Calculated properties

Within DFT-r2SCAN, Zr₃TiO₆ [R3] is found to have a shear modulus μ of 61 GPa and an elastic modulus of 166 GPa. Within r2SCAN+rVV10, LaAg₃SnO₅ [P1] is found to have a ΔHf of -1.6 eV per atom. Within r2SCAN+DMFT at 600 K with a fixed double counting, Sc₄CoRu₇Sb₄ [P-43m] (double counting: fixed, bands: r2scan, kelvin: 600) is found to have a magnetic-ion character at the poorer band edge in DMFT, set to 0 if gapless or if a wide band determines the gap of 0.00 %. Fe₂AgGe [P-3] was studied in DFT-r2SCAN (remark: the magnetic order is undecided), where its magnetization M equals 1.2 μB/atom. Within DFT-r2SCAN, FeNbO4 [C2/m] is found to have an average volume per atom of 13 Å³/atom. In the lab, it shows a volume of 12.11 Å³/atom (diffraction). Zn₃MnVN₄ [P-4] was studied in DFT-r2SCAN (remark: the magnetic order is undecided), where its max. atomic moment equals 3.51 μ_B, its saturation magnetisation μ_0M_s equals 0.00 T, its absolute DOS spin polarization at EF equals 0.00 % and its energy of the lowest non-ferromagnetic order relative to the ferromagnetic state equals -2 meV per magnetic atom. Fe₂ScSbS₅ [P1] was studied in r2SCAN+rVV10, where its max. atomic moment equals 3.19 μ_B, its saturation magnetisation μ_0M_s equals 0.00 T and its energy of the lowest non-ferromagnetic order relative to the ferromagnetic state equals -95 meV per magnetic atom. Sr₃RuO₅ [P4/mbm] was studied in DFT-HSE06, where its ΔHf equals -2.3 eV per atom. Within DFT-r2SCAN, LiMnTe₂ [P-3m1] is found to have a ΔHf of -0.7 eV per atom. Within DFT-r2SCAN, Ti₄PbSiC₂ [P-6m2] is found to have a shear modulus μ of 102.4 GPa and an elastic modulus of 250 GPa. NiPtGeO₅ [P-1] was studied in r2SCAN+U, where its average volume per atom equals 10 Å³/atom. BaCdInBi2 [R-3m] was studied in DFT-r2SCAN, where its average volume per atom equals 37 Å³/atom.